{"formula": "cubic diamond (C)", "xc": "LDA", "volume per atom [A^3/atom]": 5.5, "experiment": "volume 5.67 Å³/atom (303 K, diffraction)"}
{"formula": "TiTaC2", "sg": "R-3m", "xc": "r²SCAN", "volume per atom [A^3/atom]": 10.6}
{"formula": "SrZrO3", "sg": "Pnma", "xc": "rigid-ion Morse (force field)", "volume per atom [A^3/atom]": 14.0, "experiment": "volume 13.79 Å³/atom (diffraction)"}
{"formula": "GeRu2Zn", "sg": "P4/mmm", "xc": "PET-OMat-S (machine-learned potential)", "volume per atom [A^3/atom]": 13.9}
{"formula": "YF3", "sg": "Pm-3m", "xc": "PBE", "volume per atom [A^3/atom]": 21.0, "experiment": "YF3 (Pnma): volume 11.96 Å³/atom (diffraction)"}
{"formula": "Mo2NbW2", "sg": "Fmmm", "xc": "MACE-MPA-0 (machine-learned potential)", "volume per atom [A^3/atom]": 16.4}
{"formula": "MoSe2", "sg": "Cm", "xc": "GFN1-xTB (tight binding)", "volume per atom [A^3/atom]": 20.2}
{"formula": "rock-salt PbSe", "xc": "r²SCAN", "volume per atom [A^3/atom]": 29.5, "experiment": "volume 28.71 Å³/atom (diffraction)"}
{"formula": "half-Heusler LiZnAs", "sg": "F-43m", "xc": "PBEsol", "volume per atom [A^3/atom]": 17.0}
{"formula": "RuW", "sg": "Amm2", "xc": "MACE-MPA-0 (machine-learned potential)", "volume per atom [A^3/atom]": 15.0}
{"formula": "NiRu", "sg": "P4/mmm", "xc": "r²SCAN", "volume per atom [A^3/atom]": 12.1}
{"formula": "Hf2ZrTiO8", "sg": "Pm", "xc": "MACE-MPA-0 (machine-learned potential)", "volume per atom [A^3/atom]": 11.6}
{"formula": "In2PN", "sg": "P-4m2", "xc": "r²SCAN", "volume per atom [A^3/atom]": 20.2}
{"formula": "In5Al2GaP3Sb5", "sg": "Pm", "xc": "r²SCAN", "volume per atom [A^3/atom]": 29.2}
{"formula": "In3Al2As4P", "sg": "Imm2", "xc": "PBE", "volume per atom [A^3/atom]": 26.4}
{"formula": "Ac4BrCl3O4", "sg": "I4mm", "xc": "MACE-MPA-0+D3(BJ) (machine-learned potential)", "volume per atom [A^3/atom]": 20.9}
{"formula": "GeNiTi", "sg": "Pnma", "xc": "PET-OMat-S (machine-learned potential)", "volume per atom [A^3/atom]": 14.0}
{"formula": "AsLiSe2", "sg": "Cc", "xc": "PBEsol", "volume per atom [A^3/atom]": 20.7, "experiment": "volume 21.74 Å³/atom (100 K, diffraction)"}
{"formula": "Hg4S2SeTe", "sg": "Cm", "xc": "MACE-MPA-0 (machine-learned potential)", "volume per atom [A^3/atom]": 30.6}
{"formula": "C5Hf5NZr", "sg": "Cm", "xc": "PBE", "volume per atom [A^3/atom]": 12.5}
{"formula": "Fe2P-type FeMnP", "xc": "MACE-MPA-0 (machine-learned potential)", "remark": "doubtful: it relaxed to a cell whose proportions differ from the given one's by over 8%", "volume per atom [A^3/atom]": 11.1}
{"formula": "Cs4Au7Sn2", "sg": "R-3m", "xc": "r²SCAN", "volume per atom [A^3/atom]": 31.7, "experiment": "volume 30.41 Å³/atom (diffraction)"}
{"formula": "AlInN2", "sg": "R-3m", "xc": "PBEsol", "volume per atom [A^3/atom]": 10.4}
{"formula": "F4FeMg", "sg": "Cmmm", "xc": "r²SCAN", "volume per atom [A^3/atom]": 11.5}
{"formula": "AlB3Cr", "sg": "Cm", "xc": "PBEsol", "volume per atom [A^3/atom]": 9.0}
{"formula": "AlIn3N4", "sg": "Pm-3m", "xc": "PBEsol", "volume per atom [A^3/atom]": 11.7}
{"formula": "GeSiP2", "sg": "Cm", "xc": "PBE+D3(BJ)", "volume per atom [A^3/atom]": 19.5}
{"formula": "MgZn2Si3N6", "sg": "Cm", "xc": "PET-OMat-S+D3(BJ) (machine-learned potential)", "volume per atom [A^3/atom]": 10.6}
{"formula": "GeSiV", "sg": "F222", "xc": "PBEsol", "volume per atom [A^3/atom]": 13.4}
{"formula": "CuAgCd", "sg": "Cmcm", "xc": "PET-OMat-S (machine-learned potential)", "volume per atom [A^3/atom]": 17.4}
{"formula": "Ge3Si2Sn", "sg": "Imm2", "xc": "r²SCAN", "volume per atom [A^3/atom]": 23.5}
{"formula": "InGaAs2", "sg": "P3m1", "xc": "LDA", "volume per atom [A^3/atom]": 25.2}